B2 ScAg by DFT-PBE -> mean atomic volume 20.3 Å^3/atom; vs observed: volume = 19.86 Å³/atom (diffraction)
ordered Hf0.8Ti0.2S2 (C2/m) by PBE+D3(BJ) -> mean atomic volume 20.8 Å^3/atom
intermetallic Ag2Cd (Immm) by DFT-PBE -> mean atomic volume 18.8 Å^3/atom
Ge3C (R3m) by DFT-PBE -> mean atomic volume 17.8 Å^3/atom